Simulation summary

| Crystal | Symmetry | Case | Theory | Remark | Result | experimental value |
|---|---|---|---|---|---|---|
| LaCu0.5Al0.5O3 | R-3c | disordered solid solution | r2SCAN meta-GGA | - | mean nearest neighbour distances (Cu–O) 1.96 Å; mean nearest neighbour distances (Al–O) 1.91 Å | - |
| Ag3 Te3 Y1 | R-3 | (2-1-16) slab, Ag2Te2-terminated, with AgTe beneath | r2SCAN+rVV10 | - | surface energy 0.45 J/m² | - |
| Ca2 O4 Sn1 | Imma | Ca vacancy (VCa), site 4e at 0 0.25 0.61 | r2SCAN with HSE06 band edges | - | zero phonon line (electron capture at charge -1) 1.63 eV; relaxation energy (electron capture at charge -1) 1.08 eV; mean phonon energy (electron capture at charge -1) 54 meV; lower bound on the Huang Rhys factor (electron capture at charge -1) 19.8; classical barrier to nonradiative capture (electron capture at charge -1) 0.07 eV | - |
| Bi2 O9 S2 | P-1 | (010) slab, O-terminated, with a half layer of O, a half layer of O and Bi beneath | r2SCAN meta-GGA | - | outer atoms move out from slab middle (O) 0.21 Å | - |
| Cu2 Ga1 In1 Se4 | I-4 | (101) slab, Se-terminated, with Ga beneath, from the bulk band edges | r2SCAN meta-GGA | - | ionization energy 5.16 eV | - |
| bixbyite In2O3 | Ia-3 | interstitial F next to interstitial F | r2SCAN meta-GGA | F_i–F_i can rearrange into a lower defect; F_i can rearrange into a lower defect | binding energy (positive if they attract) (F_i(-1) + F_i(0) → F_i–F_i(-1)) 0.18 eV; binding energy (positive if they attract) (F_i(-1) + F_i(-1) → F_i–F_i(-2)) -0.21 eV | - |
| 3R-MoSeS | - | S antisite on the Mo site (SMo) | r2SCAN+rVV10 with HSE06 band edges | - | unpaired electrons (charge 0) 0.00; unpaired electrons (charge -1) 1; unpaired electrons (charge -2) 0.00 | - |
| Ca2 Ge1 Mg2 Si1 | P4mm | Si antisite on the Ge site (SiGe), in the growth that favours it most | r2SCAN with HSE06 band edges | - | formation energy with Fermi level at valence band top (charge 0) -0.09 eV | - |
| C12H12Br3N2Sb | P-1 | (001) surface, ending in Br over HBr | r2SCAN+rVV10 | - | tensile surface stress averaged over directions 0.1 N/m | - |
| Cu2MgSiTe3S | Cm | (11-1) surface, ending in half a plane of Mg over S, from the bulk band edges | r2SCAN+rVV10 | - | electron affinity 4.31 eV | - |
| K3 Na1 O6 Th2 | C2/c | F-for-O substitution (FO), site 8f at 0.15 0.27 0.65, in the growth that favours it most | r2SCAN with HSE06 band edges | further charges may be stable | formation energy with Fermi level at valence band top (charge +1) -2.43 eV; formation energy with Fermi level at valence band top (charge -1) 8.27 eV | - |
| Mg2 Pt1 Zn3 | R-3m | (01-12) slab, terminated by 2 Zn, with Mg beneath | r2SCAN meta-GGA | - | work function 4.20 eV | - |
| 2H-MoS2 | - | native Mo interstitial (Mo_i) | r2SCAN+rVV10 with HSE06 band edges | further charges may be stable | transition level above valence band (-1/-2) 1.40 eV; transition level below conduction band (-1/-2) 0.07 eV | - |
| F6 Ti1 Zn1 | R-3 | Zn vacancy (VZn) | r2SCAN with HSE06 band edges | - | unpaired electrons (charge 0) 0.00; unpaired electrons (charge -1) 1; unpaired electrons (charge -2) 0.00 | - |
| Cr2 Ga1 K1 O8 | C2/m | (100) slab, O-terminated, with O and Cr beneath, from the bulk band edges | r2SCAN meta-GGA | - | electron affinity 6.14 eV | - |
| La5 Mn1 O16 Os3 | P-1 | (010) slab, terminated by 2 O, with 2 O and OsO beneath, from the bulk band edges | r2SCAN+U | - | electron affinity 4.89 eV | - |
| Au1 Br2 Ga1 I2 | P1 | - | r2SCAN+rVV10 | - | energy above hull 63 meV/atom; cohesive energy 2.59 eV/atom; density 5.33 g/cm³; formation energy with spin-orbit coupling -0.453 eV/atom | - |
| Al1 B6 O18 Sr6 Y1 | R-3 | Mg-for-Al substitution (MgAl) | HSE06 hybrid DFT | further charges may be stable | transition level above valence band (0/-1) 0.63 eV; transition level below conduction band (0/-1) 6.19 eV | - |
| Ca5 S4 Se1 | C2/m | La-for-Ca substitution (LaCa), site 2a at 0 0 0 | r2SCAN with HSE06 band edges | - | transition level above valence band (+1/0) 3.18 eV; transition level below conduction band (+1/0) 0.05 eV | - |
| Cr2 Cu1 S4 | Fd-3m | (100) slab, Cu-terminated, with Cr2S4 beneath | r2SCAN meta-GGA | - | work function 5.59 eV | - |
| Si1.889Te1.111N4 | P6_3/m | disordered solid solution | r2SCAN meta-GGA | The cell didn't keep the structure that is given, since its atoms moved up to 1.8 Å from their sites, so its values are those of a distorted form | mixing energy 148.2 meV/atom; interaction parameter 1.483 eV per shared site; density 4.68 g/cm³; volume above Vegard's law 0.8 % | - |
| double perovskite Ba2MgUO6 | - | (100) slab, Ba2O2-terminated, with MgUO4 beneath, from the bulk band edges | HSE06 hybrid DFT | - | electron affinity 1.14 eV | - |
| Pt1 Ru1 Sn2 Ta2 | I-42d | Sn vacancy (VSn), in the growth that favours it most | r2SCAN with HSE06 band edges | further charges may be stable | formation energy with Fermi level in mid gap 4.50 eV | - |
| Ge2ON2 | Cmc21 | N vacancy | r2SCAN with HSE06 band edges | further charges may be stable | zero phonon line (hole capture at charge 0) 2.56 eV; relaxation energy (hole capture at charge 0) 1.18 eV; mean phonon energy (hole capture at charge 0) 47 meV; classical barrier to nonradiative capture (hole capture at charge 0) 0.40 eV; emission peak if radiative (hole capture at charge 0) 1.38 eV; emission width at 300 K (hole capture at charge 0) 0.66 eV | - |
| rutile (TiO2) | - | (100) slab, O-terminated, with Ti beneath, from the bulk band edges | r2SCAN meta-GGA | - | ionization energy 7.77 eV | TiO2 (P42/mnm): ionisation energy = 8 eV ((110) face) |
| NiBi | Cmcm | dilute Cu solute | r2SCAN meta-GGA | it replaces Ni; with a chemical potential of 0.0 eV for the replaced atom | heat of solution from its element 0.10 eV | - |
| Al2 As4 Ba2 Ca1 | C2/m | Si-for-Al substitution (SiAl), in the growth that favours it most | r2SCAN+rVV10 with HSE06 band edges | - | formation energy with Fermi level at valence band top (charge +1) 0.34 eV; formation energy with Fermi level at valence band top (charge 0) 1.16 eV; formation energy with Fermi level at valence band top (charge -1) 2.56 eV | - |
| cubic perovskite BaZrO3 | - | (100) slab, BaO-terminated, with ZrO2 beneath, from the bulk band edges | HSE06 hybrid DFT | - | ionization energy 4.63 eV | - |
| Ag2TeS3 | Cc | F on S's site, site 4a at 0.26 0.46 0.68, in the growth that favours it most | r2SCAN with HSE06 band edges | - | formation energy with Fermi level at valence band top (charge +1) -0.25 eV; formation energy with Fermi level at valence band top (charge 0) 1.16 eV; formation energy with Fermi level at valence band top (charge -1) 2.24 eV | - |
| Al4 Pt13 Y6 | Im-3m | (211) slab, Pt-terminated, with Y, a half layer of Al and Y2Pt2 beneath | r2SCAN meta-GGA | - | surface energy 1.78 J/m² | - |
| Ga1 Mn1 S7 Y3 | P6_3 | (11-20) slab, Y-terminated, with YS2 beneath | r2SCAN meta-GGA | - | outer atoms move out from slab middle (Y) -0.48 Å | - |
| In1 N1 Ti3 | Cmmm | (110) slab, Ti-terminated, with Ti and InN beneath and, on the other side, Ti-terminated, with InN beneath | r2SCAN meta-GGA | - | mean surface energy 1.75 J/m²; mean tensile surface stress averaged over directions 1.4 N/m | - |